First-principles data

CdHg<sub>5</sub>S<sub>4</sub>Te<sub>2</sub> (P3m1) was studied in HISS, where its calculated VBM–CBM gap equals 0.0 eV. Within HSE06 hybrid DFT, Ti2SeS (Imma) (remark: doubtful: it relaxed to a cell whose proportions differ from the given one's by over 8%) is found to have a calculated VBM–CBM gap of 0.0 eV. Within HSE06 hybrid DFT, VCrIr3Mn3 (P-6m2) (-2% uniaxial strain along [11-20]) is found to have a calculated VBM–CBM gap of 0.0 eV. MoTlOCl<sub>4</sub> (C2) (biaxially strained by +1.5% in the (100) plane, cell otherwise fixed) was studied in r2SCAN+rVV10, where its calculated VBM–CBM gap equals 0.9 eV. magnesium boronitride (Mg<sub>3</sub>BN<sub>3</sub>) (P6<sub>3</sub>/m) (pressurized to 6 GPa) was studied in DSH, where its calculated VBM–CBM gap equals 3.9 eV. Within PBEsol+DMFT, WRu<sub>2</sub>Ir (P4/mmm) is found to have a calculated VBM–CBM gap of 0.0 eV. Within HSE06 hybrid DFT, Al<sub>3</sub>NPAs (Imm2) (pressurized to 7.5 GPa) is found to have a calculated VBM–CBM gap of 1.4 eV. NiAl<sub>2</sub> (Fm-3m) was studied in vdW-DF, where its calculated VBM–CBM gap equals 0.0 eV. GdScO<sub>2</sub> (R-3m) (pressurized to 8 GPa) was studied in SCAN+rVV10, where its calculated VBM–CBM gap equals 0.0 eV. RbKO<sub>2</sub> (C2/c) (uniaxially strained by +2.25% along [001]) was studied in DFT-LDA, where its calculated VBM–CBM gap equals 1.9 eV. güggenite (MgCu<sub>2</sub>O<sub>3</sub>) was studied in HSE03 (remark: doubtful: a missing or small moment may come from starting with too little spin, or none), where its calculated VBM–CBM gap equals 0.0 eV. In experiments on it, the band gap is 1.0 eV. BaCaCuGa (R3m) was studied in HSE06 hybrid DFT, where its calculated VBM–CBM gap equals 0.0 eV. MoZn<sub>3</sub> (P4/mmm) (fixed TaZn<sub>3</sub> cell) was studied in HSEsol+SOC, where its calculated VBM–CBM gap equals 0.0 eV. Within mTASK, K<sub>2</sub>AuCuTe<sub>2</sub> (P-6m2) is found to have a calculated VBM–CBM gap of 0.0 eV. YAuAg (Cmcm) was studied in optB88-vdW, where its calculated VBM–CBM gap equals 0.0 eV. CaMnCr<sub>4</sub>Se<sub>8</sub> (F-43m) (uniaxially strained by +0.5% along [111]) was studied in HISS, where its calculated VBM–CBM gap equals 1.6 eV. CaB2ZrO6 (R-3c) was studied in HSE06 hybrid DFT, where its calculated VBM–CBM gap equals 6.4 eV. Within DFT-LDA, CaZnBr<sub>2</sub> (R-3m) (fixed CaHgBr<sub>2</sub> cell) is found to have a calculated VBM–CBM gap of 2.3 eV. ZrHf2SSe5 (P3m1) (-1% uniaxial strain along [11-20]) was studied in DFT-LDA, where its calculated VBM–CBM gap equals 0.2 eV. Within WC, CdZn<sub>3</sub>S<sub>2</sub>Se<sub>2</sub> (Amm2) is found to have a calculated VBM–CBM gap of 1.0 eV. BaSiP2O8 (C2/m) (-3% uniaxial strain along [010]) was studied in r2SCAN meta-GGA, where its calculated VBM–CBM gap equals 6.1 eV. Within DFT (PBEsol), Ni<sub>4</sub>Cu<sub>3</sub> (R3) is found to have a calculated VBM–CBM gap of 0.0 eV. Rb<sub>2</sub>CdZrO<sub>4</sub> (I-4) (fixed K<sub>2</sub>CdZrO<sub>4</sub> cell) was studied in HSE06 hybrid DFT (remark: doubtful: it relaxed to a cell whose proportions differ from the given one's by over 8%), where its calculated VBM–CBM gap equals 4.4 eV. Within HSE06 hybrid DFT, SrPt<sub>3</sub>Zn<sub>2</sub> (P6/mmm) is found to have a calculated VBM–CBM gap of 0.0 eV. SrCd2TeO6 (R-3) was studied in HSE06 hybrid DFT, where its calculated VBM–CBM gap equals 3.3 eV. Within HSE06 hybrid DFT, InTaF<sub>6</sub> (Fm-3m) is found to have a calculated VBM–CBM gap of 4.8 eV. Within DFT (PBEsol), Lu<sub>2</sub>C<sub>3</sub>N<sub>6</sub> (R-3c) (uniaxially strained by -0.8% along [1-100]) is found to have a calculated VBM–CBM gap of 3.9 eV. Within HSE06 hybrid DFT, AlBP2 (R3m) (at 1.5 GPa) is found to have a calculated VBM–CBM gap of 1.2 eV. Within HSE06 hybrid DFT, Mg<sub>2</sub>Hg<sub>2</sub>ZnTe<sub>5</sub> (R3m) is found to have a calculated VBM–CBM gap of 1.1 eV. Within evGW@r2SCAN, KAg<sub>3</sub>ZrSe<sub>4</sub> (P-43m) is found to have a calculated VBM–CBM gap of 2.5 eV. Within HSE06 hybrid DFT, Pb<sub>2</sub>HgSn<sub>2</sub>S<sub>5</sub> (R-3m) is found to have a calculated VBM–CBM gap of 0.6 eV. BeCuGe<sub>2</sub>As<sub>4</sub> (I-42m) was studied in DFT (PBEsol), where its calculated VBM–CBM gap equals 0.0 eV.